First-principles data

CaCdGe2N4 in I-4
functional: r²SCAN
electronic dielectric permittivity ε<sub>el</sub> (r2SCAN meta-GGA): 5.78

ZrPtGe in P-62m, #189, (10-10) surface plane
functional: r²SCAN
γ<sub>surf</sub>: 1.72 J/m2

NaLi5Ga7AlSb2Te12 in P1
functional: r²SCAN
volume: 30.3 Å3/atom

LiBaAs in P-6m2, #187
functional: r²SCAN
calculated density: 4.46 g cm⁻³
energy above the convex hull of competing phases: 44 meV per atom
cohesive energy (E<sub>coh</sub>): 3.30 eV/atom

Co3Ge2O5Cl4 in Cm
functional: r²SCAN+U+rVV10
G-modulus: 25 GPa
E: 65 GPa

Zn2Ta2NF11 in Cmme
functional: HSE
calculated smallest direct band-gap energy E<sub>g</sub>,dir: 5.09 eV
calculated energy gap including spin-orbit interaction: 5.01 eV
calculated density: 4.73 g cm⁻³
energy above the convex hull of competing phases: 32 meV per atom

Sc<sub>2</sub>Hf<sub>3</sub>Ir<sub>3</sub>Cu<sub>2</sub>Sn<sub>2</sub>Sb<sub>3</sub> in Imm2, #44, (1 0 1) surface plane
functional: r²SCAN
remark: may be polar
γ<sub>surf</sub>: 1.71 J/m2

Cd<sub>2</sub>BeO<sub>3</sub> in Cmcm, #63
functional: G0W0 from r²SCAN (with r²SCAN's spin-orbit coupling added)
smallest direct bandgap in single-shot GW (G₀W₀) with spin–orbit effects: 2.08 eV
calculated minimum direct gap minus fundamental gap from G0W0 with spin-orbit coupling: 0.07 eV

InGa<sub>14</sub>SnO<sub>24</sub> in P1, #1
functional: r²SCANh
calculated electronic band gap: 0.00 eV

ThHf2O6 in P-31m
functional: HSE
calculated smallest direct band-gap energy E<sub>g</sub>,dir: 6.20 eV
calculated energy gap including spin-orbit interaction: 6.16 eV

stishovite (silica) in P4<sub>2</sub>/mnm, #136, (1 0 0) surface plane
functional: r²SCAN
ionization energy: 8.92 eV
observed: SiO2 (amorphous): ionisation energy = 9.4 eV

LaNiO3 in P21/c
functional: r²SCAN
remark: the magnetic order is undecided
total magnetic moment per atom: 0.00 Bohr magnetons per atom

PdBi in Cmc21
functional: r²SCAN
volume: 21.4 Å3/atom
observed: volume = 20.90 Å³/atom (diffraction)

CsIr2B2 in I4/mmm, (101) surface
functional: r²SCAN+rVV10
WF: 3.17 eV

ReB2-type ruthenium diboride, (10-10) surface plane, slab: large
functional: r²SCAN
r²SCAN adsorption energy of H: -0.79 eV
r²SCAN adsorption energy of S: -1.45 eV
r2SCAN adsorption energy of H relative to that of S: 0.66 eV

ZnSc<sub>4</sub>Hf(AsO<sub>4</sub>)<sub>6</sub> in Imm2, #44, (1 0 0) surface plane
functional: r²SCAN
ionization energy: 7.83 eV

La<sub>2</sub>ScPdGa in Cmmm, #65
functional: r²SCAN
calculated density: 6.36 g cm⁻³
cohesive energy (E<sub>coh</sub>): 4.35 eV/atom
density of states at the Fermi energy: 0.98 per eV per atom

Li18Cd11Sn9AsHS39 in P1, (001) surface
functional: r²SCAN
γ<sub>surf</sub>: 0.48 J/m2

monoclinic cobalt monogermanide
functional: RPBE
remark: on (31−1)
EDL capacitance calculated with the RPBE functional: 15.8 μF/cm²
PZC (RPBE): -0.26 V

W<sub>2</sub>SiS<sub>6</sub> in P2, #3, (1 0 1) surface plane
functional: r²SCAN+rVV10
remark: may be polar
γ<sub>surf</sub>: 0.82 J/m2

EuHg<sub>7</sub>Zn<sub>8</sub>Se<sub>8</sub>S<sub>8</sub> in R3m, #160
functional: HSEsol
total magnetic moment per atom: 0.22 Bohr magnetons per atom

InCrNbO<sub>7</sub> in P-3, #147
functional: DD-r²SCANH with spin-orbit coupling
energy by which the lowest direct gap exceeds the band gap with the DD-r2SCANH functional: 0.08 eV

PrNiGe<sub>3</sub> in I4mm, #107
functional: DFT-LDA
G-modulus: 51 GPa
E: 132 GPa

NaCu3Hf2O6 in C2/m
functional: HSE
calculated smallest direct band-gap energy E<sub>g</sub>,dir: 3.73 eV
calculated energy gap including spin-orbit interaction: 3.68 eV